Simulation summary

SCAN predicts that Cr2OSe (P-4m2) (spins ferromagnetic) has a net magnetic moment of 1.47 μB per atom. LDA predicts that hexagonal close-packed Ni (+0.8% uniaxial strain parallel to [1-100]) has a net magnetic moment of 0.65 μB per atom. When unstrained Ni (fcc, Fm-3m) is measured, the saturation moment per atom is 0.6 μB. PBE+U predicts that CoYGe2O7 (Cmme, orthorhombic) has a net magnetic moment of 0.00 μB per atom. LDA+U gives Fe2Se3O9 (P6_3/m, hexagonal) (+3% axial strain along [0001] at fixed cross-section) (remark: not the ground state) a net magnetic moment of 0.71 μB per atom. PBE gives GdRh3B (Pm-3m) (-3.6% uniaxial strain along [001], other dimensions held) a net magnetic moment of 1.38 μB per atom. In experiments on unstrained GdRh3B (cubic perovskite, Pm-3m), the saturation moment per atom is 1.374 μB (ceramic, 2 K, isothermal magnetisation). r2SCAN predicts that ReVRbO6 (Ima2, orthorhombic) has a net magnetic moment of 0.11 μB per atom. PBE predicts that Cu3Au-type PtNi3 has a net magnetic moment of 0.62 μB per atom. As measured, it has a saturation moment per atom of 0.38 μB (Cu3Au type (L1_2), ordered, annealed, ordered; extrapolated to 0 K). PBEsol predicts that Heusler SnNi2Mn has a net magnetic moment of 0.98 μB per atom. Experiment gives SnNi2Mn (Fm-3m) a saturation moment per atom of 1 μB (L2_1 Heusler, 3 K, SQUID M(H) extrapolated from 7 T). PBEsol gives PtRuMn6N2 (P4/mmm, tetragonal) ((001) biaxial strain, ε = +1.5%) (remark: doubtful) a net magnetic moment of 1.11 μB per atom. LDA gives L12-ordered PtFe3 (-2% uniaxial strain parallel to [001]) a net magnetic moment of 1.88 μB per atom. In the lab, unstrained Fe0.75Pt0.25 (alloy, Fm-3m) shows a saturation moment per atom of 2.2 μB (magnetization). PBE gives VBiS4 (P-6m2, hexagonal) a net magnetic moment of 0.14 μB per atom. PBE gives Mn3Sr2P4 (Ibam, orthorhombic) a net magnetic moment of 0.37 μB per atom. r2SCAN+rVV10 predicts that V2TiWSe8 (C2/m, monoclinic) has a net magnetic moment of 0.31 μB per atom. LDA predicts that Ru4GeSi (P-6m2) has a net magnetic moment of 0.00 μB per atom. BLYP gives NiPtFe2 (Pmmm, orthorhombic) a net magnetic moment of 1.61 μB per atom. PBE predicts that HgMn (Pm-3m, cubic) (in the unit cell of MnZn) has a net magnetic moment of 1.35 μB per atom.